Computed values

Within GFN1-xTB (tight binding), orthorhombic ordered InAs₀.₈Sb₀.₂ in No. 44 is found to have a volume of 29.3 Å³ per atom.
Within DFT (r2SCAN), orthorhombic ordered Zr₀.₅Hf₀.₅N in No. 59 is found to have a volume of 11.8 Å³ per atom.
tetragonal Ti-Ag compound TiAg₂ in No. 129 was studied in hybrid DFT (HSE06), where its volume equals 17.5 Å³ per atom.
Within r2SCAN+rVV10, BP in Fmm2 is found to have a volume of 16.8 Å³ per atom. Experimentally, BP (F-43m) has a volume of 11.68 Å³/atom (diffraction).
Within MS1, orthorhombic hafnium titanium silicide (HfTi₂Si₆) in No. 21 is found to have a volume of 14.8 Å³ per atom.
rhombohedral sodium silver antimonide (Na₃Ag₃Sb₂) in No. 166 (+2% uniaxial strain along [0001]) was studied in hybrid DFT (HSE06), where its volume equals 26.8 Å³ per atom.
trigonal cesium cadmium thallium chloride (CsCdTlCl₆) in No. 149 was studied in r2SCAN+SOC, where its volume equals 34.9 Å³ per atom.
hexagonal sodium beryllium phosphide (NaBeP) in No. 194 was studied in hybrid DFT (HSE06), where its volume equals 17.1 Å³ per atom.
orthorhombic LiOH (anhydrous lithium hydroxide) in No. 40 was studied in DFT-PBEsol, where its volume equals 7.6 Å³ per atom. In experiments on LiOH (P4/nmm), the volume is 9.08 Å³/atom (diffraction).
Within DFT-PBEsol, hexagonal Zr-In compound Zr₄In₃ in No. 191 is found to have a volume of 21.5 Å³ per atom.
Within hybrid DFT (HSE06), orthorhombic ordered Mg₀.₅Zn₀.₅S₀.₇₅Te₀.₂₅ in No. 38 (at 1 GPa) is found to have a volume of 23.2 Å³ per atom.
tetragonal yttrium dicarbide (+2% uniaxial strain along [110]) was studied in DFT-PBEsol, where its volume equals 13.7 Å³ per atom. In the lab, unstrained YC2 (I4/mmm) shows a volume of 13.95 Å³/atom (diffraction).
hexagonal iron gallium silicide (Fe₃GaSi₂) in No. 191 (+0.8% biaxial strain in the (0001) plane) was studied in HSE03, where its volume equals 14.3 Å³ per atom.
Within PET-OMAD-S (machine-learned potential), rhombohedral La₂Ge₂Se in No. 166 (at 6 GPa) is found to have a volume of 23.3 Å³ per atom.
Within DFT-PBEsol, tetragonal strontium titanium carbide (SrTi₂C₂) in No. 139 is found to have a volume of 16.3 Å³ per atom.
Ba2CN2Cl2 in C2/m was studied in SG4, where its volume equals 24.1 Å³ per atom.